DFT results

ZrS2 (space group P63mc), +3% uniaxial strain along [11-20], other dimensions held by HSE06+D3 (remark: without LO-TO splitting) => top zone-centre optical mode 350 cm^-1; vs observed: unstrained ZrS2 (1T trigonal, P-3m1): highest zone-centre phonon 334 cm⁻¹ (300 K, micro-Raman spectroscopy)
AlAgSiS₄ (space group I4̄) by r2SCAN meta-GGA (remark: without LO-TO splitting) => top zone-centre optical mode 508 cm^-1
B₂NP (space group P4̄m2), at a pressure of 4 GPa by GFN1-xTB (tight binding) (remark: without LO-TO splitting) => top zone-centre optical mode 923 cm^-1
Ir₃Co₂Ti₃ (space group P6̄2m), -3.6% [0001] uniaxial strain, lateral dimensions fixed by CHGNet 0.3.0 (machine-learned potential) (remark: without LO-TO splitting) => top zone-centre optical mode 243 cm^-1
GeSi₅C₅Sn (space group P3m1) by HSE06 hybrid DFT (remark: without LO-TO splitting) => top zone-centre optical mode 892 cm^-1
Hf2MoFe (space group Fm-3m) by MACE-MPA-0 (machine-learned potential) (remark: without LO-TO splitting) => top zone-centre optical mode 198 cm^-1
Cu₂BaGeSe₄ (space group I222), +0.75% (001) biaxial strain by r2SCAN meta-GGA (remark: without LO-TO splitting) => top zone-centre optical mode 274 cm^-1
ordered WS₁.₂₅Se₀.₇₅ (space group P3m1) by r²SCAN+D3(BJ) (remark: without LO-TO splitting) => top zone-centre optical mode 436 cm^-1
Al₃Pd₂Sr (space group P6/mmm), fixed SrCu₂Al₃ cell by DFT (PBEsol) (remark: without LO-TO splitting) => top zone-centre optical mode 417 cm^-1
La6InAgZn4 (space group I4/mmm) by DFT (PBEsol) (remark: without LO-TO splitting) => top zone-centre optical mode 139 cm^-1
TiRuAl4 (space group Cmmm) by HSE06 hybrid DFT (remark: without LO-TO splitting) => top zone-centre optical mode 429 cm^-1
InCoMn₂ (space group F4̄3m), -1.5% (111) biaxial strain by DFT (PBEsol) (remark: not the ground state; without LO-TO splitting) => top zone-centre optical mode 267 cm^-1